DFT-PBEsol predicts that cubic Zr3Ru (space group Pm-3n, #223) has a formation energy of -0.15 eV/atom.

r²SCAN+rVV10 predicts that monoclinic PtCu (space group C2, #5) (under biaxial strain of -3.6% in the (100) plane) (remark: doubtful: the average over energy may be far from the value at the Fermi level itself, and can even change the other way) has a density of electronic states g(E) within roughly 0.2 eV on either side of the Fermi level of 0.598 states/eV per atom.

DFT-PBEsol gives SrPbMo2O8 (space group I-4) (on the lattice of CaPbMo2O8) a directional harmonic mean hole mass ⟨1/mh*⟩⁻¹ of 1.664 m0.

SCAN+rVV10 gives Sn3GeSi10 (space group R3m) an average volume per atom of 22.9 Å³ per atom.

DFT-PBEsol gives tetragonal Au2InSn (space group P4/mmm, #123) (cell parameters taken from Au2AgSn) an avg. NN distance rNN of 2.874 Å and an average distance from the In site to its 10 nearest neighbors of 2.911 Å.

AM05 gives AuCd2SnBi (space group P3m1) a density of electronic states g(E) within roughly 0.2 eV on either side of the Fermi level of 0.460 states/eV per atom.

hybrid DFT (HSE06) predicts that monoclinic Hf2ZrSnSe8 (space group C2/m, #12) has a calculated electronic band gap of 0.00 eV.

HSE06+D3 predicts that trigonal Hf4ZrS6Se4 (space group P3m1, #156) has a unit cell dimension a of 3.672 Å, a lattice parameter c of 30.78 Å, a crystal density of 6.067 g/cm³, an avg. NN distance rNN of 2.571 Å, a minimum first-shell coordination distance d_min of Zr of 2.545 Å and a first-shell Zr bond distance (max.) of 2.675 Å.

r²SCAN+D3(BJ) gives monoclinic carbon dioxide (CO2) (space group C2/c, #15) (pressure: 6 GPa) an average volume per atom of 11.2 Å³ per atom. As measured, CO2 (Pa-3) at ambient pressure has a volume of 14.82 Å³/atom (150 K, diffraction).

hybrid DFT (HSE06) predicts that monoclinic Ag3HfF7 (space group Cm, #8) (+2.4% [100] uniaxial strain) has a calculated direct gap Eg,dir of 3.482 eV.

DFT (r2SCAN) gives trigonal Nb3Al2Mo4 (space group P-3m1, #164) an average volume per atom of 16.4 Å³ per atom.

MACE-MPA-0 (machine-learned potential) gives tetragonal Pt6CoSi7 (space group P4/mmm, #123) (remark: doubtful: it relaxed to a cell whose proportions differ from the given one's by over 8%; without LO-TO splitting) a highest-frequency Γ mode without LO–TO splitting of 332 cm^-1.